DFT results

AlInSb2 in P3m1 / SCAN / volume 32 Å³/atom
IMgPZn in Pm, 1 + 1 superlattice / SevenNet-l3i5 (machine-learned potential) / volume 28 Å³/atom
FeGe2MnNi2 in P-3m1, 1 + 1 superlattice / revPBE (remark: doubtful: it includes the strain energy of another functional's geometry) / energy of formation -0.2 eV/atom
NiCu in P-3m1 / MACE-MPA-0 (machine-learned potential) / energy of formation 0.0 eV/atom
Mo2NiAg in Pmm2 / MACE-MPA-0 (machine-learned potential) / energy of formation 0.3 eV/atom
CoNi2Cu3 in P3m1 / PBEsol / density of states within about 0.4 eV of the Fermi level 0.889 states/eV per atom / spin polarisation near the Fermi level -43.42 % / largest spin moment on one atom 1.583 μB
rock-salt CdTe in Fm-3m / PBE / volume 29 Å³/atom; vs experiment: CdTe (F-43m): volume = 34.01 Å³/atom (diffraction)
BNi in Pnma / PBEsol / volume 8 Å³/atom; vs experiment: BNi (Cmcm): volume = 8.02 Å³/atom (diffraction)
chalcopyrite CuGaS2 in I-42d / PBE / volume 19 Å³/atom; vs experiment: volume = 18.75 Å³/atom (diffraction)
AlBGaP4Sc in P1, 2 + 2 superlattice / PET-OMAD-S (machine-learned potential) / bulk modulus 78 GPa
Al3As2InP2 in Amm2, 3 + 3 superlattice / PBEsol (remark: doubtful) / mean electron mass 0.33 m_e
NbSe2Te2W in P3m1 / PBE (remark: doubtful) / density of states within about 0.4 eV of the Fermi level 0.453 states/eV per atom
Co4Cu2NiPt in P2/m, 2 + 2 superlattice / PBEsol / energy of formation 0.1 eV/atom
As2Au2EuSr in P-3m1 / rSCAN / net moment 1.2 μB/atom
Ta4GeSi7 in Imm2 / SevenNet-l3i5 (machine-learned potential) / elastic Debye temperature 415.3 K
BrIP2Ti4 in P-6m2, 1 + 1 superlattice / PBE / elastic constant C33 170.2 GPa / elastic constant C44 68.37 GPa / Poisson's ratio (Hill average) 0.235 / longitudinal speed of sound in a polycrystal 5.455 km/s / transverse speed of sound in a polycrystal 3.212 km/s / elastic Debye temperature 402.2 K